Computed values

At the GGA-PBE level, Mo₂AlKO₈ (#164) shows an atomic volume of 16.6 Å³ per atom. At the GGA-PBE level, PdFe (#166) shows an atomic volume of 13.9 Å³ per atom. At the SevenNet-0 (machine-learned potential) level, CsKH2F4 (I422) shows an atomic volume of 17.1 Å³ per atom. At the rVV10 level, AlRh (#166) shows an atomic volume of 13.8 Å³ per atom. According to MACE-MPA-0 (machine-learned potential), Sr2MgIn3Ag2 (I4mm) has an atomic volume of 26.6 Å³ per atom. At the PET-MAD-S 1.6 (machine-learned potential) level, GaAl₅NP₂As₃ (#8) shows an atomic volume of 19.8 Å³ per atom. According to GGA-PBEsol, InGa2AlAs3N (Cm) has an atomic volume of 20.5 Å³ per atom. According to GGA-PBEsol, Al₄In₂As₃P₃ (#156) has an atomic volume of 23.2 Å³ per atom. In the lab, Cs2TeCl6 (Fm-3m) shows a volume of 31.69 Å³/atom (diffraction). According to PET-OMAD-S (machine-learned potential), vacancy-ordered double perovskite Cs₂TeCl₆ has an atomic volume of 31.6 Å³ per atom. At the MACE-MPA-0+D3(BJ) (machine-learned potential) level, ordered GaTe₀.₅Se₀.₅ (#187) shows an atomic volume of 26.7 Å³ per atom. When SnBa2O4 (I4/mmm) is measured, the volume is 16.17 Å³/atom (diffraction). According to SevenNet-l3i5 (machine-learned potential), Ruddlesden-Popper SnBa₂O₄ (#139) has an atomic volume of 17.1 Å³ per atom. At the r²SCAN level, Ta₂NbO₆ (#164) shows an atomic volume of 10.2 Å³ per atom. When BaTiO3 (Pm-3m) is measured, the volume is 12.87 Å³/atom (diffraction). According to PET-OMAD-S (machine-learned potential), cubic BaTiO3 (Pm-3m) has an atomic volume of 12.6 Å³ per atom. When TaS2 (Fmm2) is measured, the volume is 35.06 Å³/atom (diffraction). At the DFT-LDA level, 3R-TaS₂ shows an atomic volume of 18.2 Å³ per atom. According to SevenNet-l3i5 (machine-learned potential), FeTiSb₄ (#97) has an atomic volume of 20.3 Å³ per atom. At the SevenNet-l3i5 (machine-learned potential) level, MoTaCN (#156) shows an atomic volume of 11.1 Å³ per atom.